First-principles data

- Sr6ZrO8 (Fm-3m): r2SCAN0 volume 17.2 Å³/atom
- YTiNbO6 (Pna21, No. 33): r2SCAN+U volume 11.7 Å³/atom
- CaZn4O5 (Cmc21, No. 36): r2SCAN+rVV10 volume 12.6 Å³/atom
- NbAuAl2 (P4/mmm, No. 123): r2SCAN volume 16.3 Å³/atom
- Li4CuAgGe2 (R-3m, No. 166): r2SCAN+rVV10 volume 14.0 Å³/atom
- CaRu2P2 (I4/mmm, No. 139): r2SCAN volume 16.2 Å³/atom
- Hf5Sn2 (P-3m1, No. 164): r2SCAN volume 21.5 Å³/atom
- rock-salt SrS (Fm-3m): HSE06 volume 27.5 Å³/atom; vs lab value: volume = 27.14 Å³/atom (diffraction)
- ZnMnSi2O6 (C2/c, No. 15): r2SCAN+rVV10 volume 11.3 Å³/atom
- A-site-ordered perovskite NaCu3Ru4O12: r2SCAN volume 10.1 Å³/atom; vs lab value: volume = 10.16 Å³/atom (diffraction)
- CaPd4Al8 (I4/mmm, No. 139): r2SCAN+rVV10 volume 16.0 Å³/atom
- SrIr6Si4 (P-6m2, No. 187): r2SCAN volume 14.9 Å³/atom
- BaAuSn3 (I4mm, No. 107): LDA volume 26.9 Å³/atom; vs lab value: volume = 27.75 Å³/atom (293 K, diffraction)
- Sc16AlGe15O56 (R-3m, No. 166): r2SCAN volume 10.1 Å³/atom
- FeIn8V7O32 (Fmm2, No. 42): r2SCAN volume 13.5 Å³/atom
- Mo16CoNi31 (Fmm2, No. 42): r2SCAN volume 12.0 Å³/atom
- Sc16Cu32Ga15Al (Im-3m, No. 229), non-spin-polarized: r2SCAN volume 14.4 Å³/atom
- Eu3InN (Pm-3m, No. 221): r2SCAN volume 25.9 Å³/atom
- UTc2Ni (P4/mmm): r2SCAN volume 15.1 Å³/atom
- Ba24Sr7PbO32 (R3m, No. 160): r2SCAN0 volume 20.2 Å³/atom
- CaAg11V12F72 (C2/m, No. 12): r2SCAN volume 14.8 Å³/atom
- Li24AgNb7O32 (R3m, No. 160): r2SCAN volume 9.2 Å³/atom
- Gd2OSeF2 (P63/m): r2SCAN volume 16.6 Å³/atom
- ScFe2SiC (Cmcm): r2SCAN volume 12.4 Å³/atom
- LiGdCu2As2 (P-3m1, No. 164): r2SCAN volume 16.6 Å³/atom
- LiGdCu2P2 (P-3m1, No. 164): r2SCAN volume 15.1 Å³/atom
- rhombohedral elemental antimony (R-3m, No. 166): r2SCAN+rVV10 volume 30.7 Å³/atom; vs lab value: volume = 29.99 Å³/atom (78 K, diffraction)
- Ag2InGaS4 (I-4): r2SCAN+rVV10 volume 22.7 Å³/atom
- K4Ni3O6 (P1, No. 1): r2SCAN+U volume 16.2 Å³/atom
- Mn3Al4 (I4/mmm, No. 139), non-spin-polarized: r2SCAN volume 12.4 Å³/atom
- Mg2PtGe (P63/mmc, No. 194): r2SCAN volume 17.6 Å³/atom
- MgSnAsP (I212121, No. 24): HSE06 volume 26.2 Å³/atom